crystal, space group, case, theory, remark, result, experimental value
Zr2NiSbP, P63/mmc, +1.2% biaxial strain in the (0001) plane, PBEsol+DMFT, -, calculated bandgap energy 0.00 eV, -
CdSn2Se2Te, I4/mmm, -, WC, doubtful: it includes the strain energy of another functional's geometry, formation enthalpy -0.38 eV atom⁻¹, -
intermetallic Ti3Rh6SnPb2, #71, with the lattice vectors of Ti3Rh6SnGe2, hybrid DFT (HSE06), -, calculated bandgap energy 0.00 eV, -
Ge2Si3C2, #160, at p = 3 GPa, DFT-PBEsol, -, "near-Fermi-level density of states (DOS, window half-width ≈ 0.4 eV) 0.182 states/eV per atom", -
Ti2Ru4Ni2Al3Si, #107, -, DFT (LDA), -, "near-Fermi-level density of states (DOS, window half-width ≈ 0.4 eV) 0.384 states/eV per atom", -
In4N3P, #9, -, GFN1-xTB (tight binding), -, relative energy vs. Pm ordering 0.931 meV per atom, -
ZrRuSi, Pnma, +1.2% uniaxial strain along [001], hybrid DFT (HSE06), -, "near-Fermi-level density of states (DOS, window half-width ≈ 0.4 eV) 0.249 states/eV per atom", -
intermetallic RhPtAgAl, #216, at p = 5 GPa, hybrid DFT (HSE06), -, "near-Fermi-level density of states (DOS, window half-width ≈ 0.2 eV) 0.381 states/eV per atom; mean Fermi speed 6.660 10⁵ m/s", -
CuNiSbS3, P212121, -1% biaxial strain in the (001) plane, hybrid DFT (HSE06), -, calculated minimum vertical band gap 1.382 eV, -
V6MoRu, P4/mmm, -, SevenNet-0 (machine-learned potential), -, cell volume per atom 13.7 Å³/atom, -
intermetallic Sc3NiZn2, #123, -, DFT (r2SCAN), -, "near-Fermi-level density of states (DOS, window half-width ≈ 0.2 eV) 0.654 states/eV per atom", -
sodium lanthanum niobium oxide NaLaNb2O6, #123, -, DFT (r2SCAN), -, formation enthalpy -3.00 eV atom⁻¹, -
Mg2CoZn3, R-3m, -, MACE-MPA-0 (machine-learned potential), -, formation enthalpy -0.15 eV atom⁻¹, -
NbW2Co4, I4mm, on the lattice of NbW2Mo4, MS-PBEl, -, "near-Fermi-level density of states (DOS, window half-width ≈ 0.2 eV) 0.960 states/eV per atom; spin polarisation of the electronic states near the Fermi level -2.24 %; maximum spin magnetic moment on a single atom 2.034 μ_B", -
tungsten phosphide W2P3, #12, -, PET-OMat-S (machine-learned potential), -, lowest zone-centre optic mode frequency (negative when imaginary) 112.1 1/cm, -
C5H6N2O5, #2, at p = 1 GPa, HSE06+D3(BJ), -, cell volume per atom 8.8 Å³/atom, "C5H6N2O5 (P-1) at ambient pressure: volume 9.51 Å³/atom (298 K, diffraction)"
calcium copper oxide CaCu2O3, #59, uniaxial strain ∥ [100]: -1.5%, HISS, -, cell volume per atom 12.1 Å³/atom, -
nickel selenide Ni3Se2, #63, with the lattice vectors of Ni3Te2, DFT (r2SCAN), -, mean nearest-neighbour distance 2.537 Å; first-shell ⟨d⟩ at the Se site 2.619 Å, -
NaCl-type NpTe, -, -, DFT-PBEsol, -, bulk modulus B0 69 GPa, bulk modulus 62 GPa
chromium rhodium arsenide CrRhAs, #189, ↑↑ spin arrangement, DFT (r2SCAN), -, "near-Fermi-level density of states (DOS, window half-width ≈ 0.2 eV) 0.477 states/eV per atom; spin polarisation of the electronic states near the Fermi level 48.55 %; maximum spin magnetic moment on a single atom 3.393 μ_B", "CrRhAs (P-62m): ordered moment 2.21 μB (for Cr, 3.5 K, neutron powder diffraction)"
rubidium sodium copper phosphide RbNa2Cu3P2, #166, -, PET-OMAD-S (machine-learned potential), -, lowest zone-centre optic mode frequency (negative when imaginary) 89.60 1/cm, -
intermetallic Zr2TiBi, #63, uniaxial strain ∥ [001]: -0.75%, DFT-PBEsol, -, largest Zr–ligand distance in the first coordination shell 3.410 Å; mean lateral strain ε_lat 0.336 %, -
ordered AlAs0.8P0.2, #82, -, GW (G0W0@r2SCAN), -, calculated bandgap energy 2.29 eV, -
intermetallic VFe8, #139, "biaxial ε∥ = +1.5%, (001) plane", DFT (r2SCAN), doubtful, "near-Fermi-level density of states (DOS, window half-width ≈ 0.2 eV) 0.505 states/eV per atom; spin polarisation of the electronic states near the Fermi level -28.91 %; maximum spin magnetic moment on a single atom 2.505 μ_B", -